DFT results

According to PBEsol, ordered KNa0.5Li0.5Se (P-4m2) has a theoretical lowest direct band-gap energy E_dir of 2.294 eV.

As measured, unstrained AlSb (zincblende, F-43m) has a band gap of 1.58 eV (300 K). According to rSCAN, wurtzite AlSb (under biaxial strain of +1.5% in the (0001) plane) has a theoretical bandgap energy of 1.15 eV.

At the LDA level, RuCo8 (I4/mmm) shows a net magnetization of 1.34 μ_B/atom.

As measured, InAs (wurtzite, P63mc) has a band gap of 0.48 eV (nanostructure, 10 K, polarized photocurrent spectroscopy). At the HSE06 level, WZ InAs (under biaxial strain of -3% in the (0001) plane) shows a theoretical bandgap energy of 0.49 eV.

According to DD-RSH-CAM, smithsonite (ZnCO3) (4.5 GPa) has a theoretical bandgap energy of 8.47 eV.

At the r2SCAN+rVV10 level, ordered PdSeI0.5Br1.5 (Pm) shows a volume per atom of 25.3 Å³/atom.

At the PBEsol level, Tl2MoCl6 (Fm-3m) shows a volume per atom of 25.3 Å³/atom.

According to vdW-DF-C09, LiSnP (P3m1) has a C44 of 6.21 GPa, a νH of 0.295, a longitudinal wave velocity of the polycrystalline aggregate of 3.521 km s⁻¹, a shear sound speed (polycrystalline) of 1.898 km s⁻¹ and a θD^el of 223.6 K.

At the r2SCAN+rVV10 level, ordered Nb0.75Ta0.25Mo (P4/mmm) shows a DOS within ~0.2 eV of EF of 0.564 states/eV per atom.

According to MACE-MPA-0 (machine-learned potential), NiZrO3 (R-3) (+1.5% (10-10) biaxial strain, out-of-plane dimension fixed) has a frequency of the lowest Γ-point optical mode (negative values denote imaginary frequencies) of 143.1 cm-1.

At the vdW-DF3-opt2 level, TiNi2As2 (P-3m1) shows a DOS within ~0.2 eV of EF of 0.785 states/eV per atom.

At the PBEsol level, Sr2CaGaN3 (P4/mmm) (+5.4% [110]/[001] shear strain) (remark: without LO-TO splitting) shows a highest Γ-point phonon frequency of 807 cm-1.

According to r²SCAN, PtPd6Cu (Fm-3m) has an E_f of -0.06 eV/atom.

At the PBEsol level, Ta2CrTiMn2 (C2/m) shows a frequency of the lowest Γ-point optical mode (negative values denote imaginary frequencies) of 137.8 cm-1.

At the PET-OMAD-S (machine-learned potential) level, Ta5V2 (R-3m) shows a frequency of the lowest Γ-point optical mode (negative values denote imaginary frequencies) of 75.83 cm-1.

According to PET-MAD-S 1.6 (machine-learned potential), LaY2Sn (P4/mmm) has a frequency of the lowest Γ-point optical mode (negative values denote imaginary frequencies) of 84.92 cm-1.

Experimentally, Pt (Fm-3m) has a plasma energy of 5.15 eV (Drude fit by eye to infrared optical constants). At the AM05 level, Pt shows a DOS within ~0.2 eV of EF of 1.778 states/eV per atom, a mean carrier speed at the Fermi energy of 4.343 10⁵ m/s, an isotropically averaged Drude plasma energy of 8.969 eV and a ⟨ρλ⟩ (orientational average) of 3.403 10⁻¹⁶ Ω m².

According to PBEsol, ordered CdSn0.5Si0.5As2 (I-4) (remark: without LO-TO splitting) has a highest Γ-point phonon frequency of 367 cm-1.

According to SevenNet-0 (machine-learned potential), Ag2CS3 (P21/m) has an E_f of 0.12 eV/atom.

At the HSE12 level, Ba2HFCl2 (P-4m2) (at the lattice parameters of Sr2HFCl2) shows a frequency of the lowest Γ-point optical mode (negative values denote imaginary frequencies) of 88.25 cm-1.

At the PBEsol level, SrCaMgAsSb (Cmc21) shows a Hill-averaged shear modulus GH of 24.67 GPa, a Young's modulus E in the Hill approximation of 61.40 GPa, a νH of 0.244, a longitudinal wave velocity of the polycrystalline aggregate of 4.250 km s⁻¹, a shear sound speed (polycrystalline) of 2.472 km s⁻¹ and a θD^el of 266.7 K.

At the HSE06 level, Mo4S3Se2Te3 (P3m1) shows a theoretical bandgap energy of 0.36 eV.

According to HSE06, YNi3Mn2 (P6/mmm) has a volume per atom of 15.6 Å³/atom.

According to vdW-DF-C09, Cd2HgZn3Te6 (P3m1) has a volume per atom of 30.9 Å³/atom.